Formula	Symmetry	System	Theory	Remark	Result	measured
MgPbSn	Fmmm, no. 69	-	r²SCAN+rVV10	-	DOS within ~0.2 eV of E_F 0.462 states/eV per atom	-
TaVSe5	I4mm	at 2 GPa	DFT-PBEsol	-	atomic volume 34.7 Å³ per atom	-
NbWAsP3	Cm, no. 8	ε_biax = -1.2% in the (001) plane	PET-OMAD-S (machine-learned potential)	-	E_strain 4.391 meV/atom; mean biaxial stress (tension positive) -3.765 GPa	-
RuPtS4	Cmmm	-	DFT-PBE	-	DOS within ~0.2 eV of E_F 0.944 states/eV per atom	-
NiCuAl	I4mm, no. 107	-	PET-OMat-S (machine-learned potential)	-	Hill shear modulus 39.76 GPa; Hill Young's modulus E_H 109.5 GPa; elastic constant C11 159.6 GPa; elastic constant C12 154.5 GPa; elastic constant C13 132.3 GPa; elastic constant C33 182.6 GPa	-
Ta3Nb4N7	I4/mmm, no. 139	ε_biax = -2% in the (001) plane	DFT-PBE	-	(001) out-of-plane strain 1.480 %	-
Fe2PtNi	P4mm, no. 99	+1% strain applied along the [001] axis	DFT-PBEsol	-	DOS within ~0.4 eV of E_F 0.822 states/eV per atom; spin polarisation near the Fermi level -43.00 %; maximum spin magnetic moment on a single atom 2.749 μB; E_strain 0.651 meV/atom; uniaxial stress (tension positive) 1.995 GPa	-
ZrPtGe	F-43m, no. 216	-	DFT-PBE	-	elastic constant C44 73.47 GPa; polycrystalline Poisson's ratio ν (Hill average) 0.318; polycrystalline longitudinal elastic wave velocity v_l 4.742 km s⁻¹; polycrystalline transverse sound velocity 2.448 km s⁻¹; Debye temperature Θ_D from the average sound velocity 301.1 K	-
Cs5RbI6	P2/m, no. 10	-	DFT-PBE	-	formation energy -1.64 eV per atom	-
Co2FeAl	Cmmm, no. 65	-	DFT-PBEsol	-	net spin moment 1.23 μ_B/atom	Co2FeAl (Fm-3m): saturation moment per atom 1.24 μB (bulk)
hexagonal La2O3	P-3m1, no. 164	-	DFT-PBE	-	atomic volume 16.6 Å³ per atom	La2O3 (Ia-3): volume 18.62 Å³/atom (diffraction)
LaTiO2Se	P4/mmm, no. 123	-	MACE-MPA-0 (machine-learned potential)	-	bulk modulus 136 GPa	-
AlNbO4	Imm2, no. 44	biaxially strained by +3% in the (001) plane, cell otherwise fixed	DFT-PBE	doubtful	hole effective mass m_h* harmonically averaged over directions 1.801 m₀	-
ordered TiVSi1.5Ge0.5	Pmm2, no. 25	-3% strain applied along the [001] axis	DFT-PBEsol	-	d_max from Ti to its first coordination shell 2.895 angstrom; average lateral strain 1.188 %	-
BaSrTiSnO6	P4_2/mmc, no. 131	-	DFT-PBE	doubtful: the cells may differ in a second way, such as a distortion that only some of them made, so their differences needn't come from the stated change	ρ_calc 6.011 g/cm3; average nearest-neighbour interatomic distance 2.170 angstrom; length of lattice vector a 5.756 angstrom; length of lattice vector c 8.128 angstrom	-
wurtzite ZnS	P6_3mc, no. 186	-2% strain applied along the [11-20] axis	DFT-PBEsol	-	average lateral strain 0.584 %	-
Sn4Se5Te3	P3m1	-	DFT-PBE	-	theoretical bandgap energy 0.00 eV	-
rocksalt PbS	-	-	MS2	-	atomic volume 26.2 Å³ per atom	volume 25.98 Å³/atom (200 K, diffraction)
HgZn3Se2Te2	Pmm2	+1% biaxial strain in the (001) plane	PET-OMat-S (machine-learned potential)	-	atomic volume 28.5 Å³ per atom	-
NbSeF2	P4/mmm, no. 123	-	DFT-PBE	-	bulk modulus 91 GPa	-
ordered Mg0.875Zn0.125O	P2/m, no. 10	-	r²SCAN+rVV10	-	theoretical E_g^dir 4.346 eV	-
Co2TiRuSi8	Pmm2	on the lattice of Co2NiRuSi8	DFT (r2SCAN)	-	DOS within ~0.4 eV of E_F 0.342 states/eV per atom	-
B1 NaBr	-	ε_biax = -0.75% in the (111) plane	PET-MAD-S 1.6 (machine-learned potential)	-	atomic volume 26.1 Å³ per atom	unstrained NaBr (Fm-3m): volume 26.65 Å³/atom (305 K, diffraction)
Zn4InScO7	P63/mmc	+2% biaxial strain in the (0001) plane	DFT (r2SCAN)	-	length of lattice vector a 3.416 angstrom; length of lattice vector c 32.68 angstrom; ρ_calc 5.362 g/cm3; average nearest-neighbour interatomic distance 1.994 angstrom; min. Zn–1NN distance 1.955 angstrom; d_max from Zn to its first coordination shell 2.053 angstrom	-